We ran r2SCAN meta-GGA on Mn₄CuGe (P4/mmm) and found that its ΔEf is -0.08 eV per atom.
We ran r2SCAN+U on NiPd₂O₃ (C2/c) and found that its site magnetic moment (max.) is 1.60 μB, its net magnetization is 0.00 T and its energy by which FM order is favored over the best competing order is -15 meV per magnetic atom.
When Sr3PtTe4 (C2/m) is calculated with r2SCAN meta-GGA, the ΔEf is -1.59 eV per atom.
When a Gd₂Cr₃S₁₂(001) slab (P1̄) is calculated with r2SCAN meta-GGA, the IP is 5.81 eV.
When ferroferric oxide (Fe₃O₄) (R3̄) is calculated with HSE06 hybrid DFT, the cell volume per atom is 13.8 Å³/atom. When Fe3O4 (Fd-3m) is measured, the volume is 10.57 Å³/atom (diffraction).
We ran r2SCAN+rVV10 on BiSc₃O₆ (P2₁) and found that its calculated band gap is 2.41 eV.
We ran r2SCAN+rVV10 on tantalum dinitride (TaN₂) (C2/m) and found that its cell volume per atom is 14.3 Å³/atom.
We ran r2SCAN meta-GGA on Nb₇C₂ (I4/mmm) and found that its cell volume per atom is 15.3 Å³/atom.
When WRu₄ (Cmcm) is calculated with r2SCAN meta-GGA, the cell volume per atom is 14.0 Å³/atom.
When molybdenum(III) oxide (Mo₂O₃) (Ia3̄) (double counting: following, bands: r2scan, kelvin: 600) is calculated with r2SCAN+DMFT at 600 K, the DMFT fractional weight of one magnetic ion species in the states at the poorer gap edge is 85 %.
We ran r2SCAN+rVV10 on InHfSbS₅ (P2₁/m) and found that its cell volume per atom is 23.6 Å³/atom.
We ran r2SCAN meta-GGA on hexagonal Mn3Ge (P63/mmc) and found that its cell volume per atom is 13.7 Å³/atom.